At the GFN1-xTB (tight binding) level, 2H-tungsten diselenide (+1.2% shear, axes [11-20] and [1-100]) (remark: without LO-TO splitting) shows a top zone-centre optical mode of 311 cm-1. Experimentally, unstrained WSe2 (P63/mmc) has a highest zone-centre phonon of 310 cm⁻¹ (resonant Raman scattering). At the HSE06 level, CaCuP [P63/mmc] (remark: without LO-TO splitting) shows a top zone-centre optical mode of 293 cm-1. According to HSE06, SrRuTeO6 [P312] (-1.6% uniaxial strain along [0001]) (remark: without LO-TO splitting) has a top zone-centre optical mode of 699 cm-1. At the MACE-MPA-0 (machine-learned potential) level, W2Cr3Fe [Amm2] (remark: without LO-TO splitting) shows a top zone-centre optical mode of 269 cm-1. At the PET-OMAD-S (machine-learned potential) level, cubic In1 Pt1 Zr1 [F-43m] (remark: without LO-TO splitting) shows a top zone-centre optical mode of 169 cm-1. According to r2SCAN, monoclinic K1 Rb1 S4 Sb2 [C2] (remark: without LO-TO splitting) has a top zone-centre optical mode of 338 cm-1. According to rVV10, orthorhombic F6 N1 O2 Pt1 [Cmmm] (P = 1 GPa) (remark: without LO-TO splitting) has a top zone-centre optical mode of 2314 cm-1. At the r2SCAN level, rhombohedral Ti2 W3 [R-3m] ((0001) plane strained biaxially by +3%) (remark: without LO-TO splitting) shows a top zone-centre optical mode of 271 cm-1.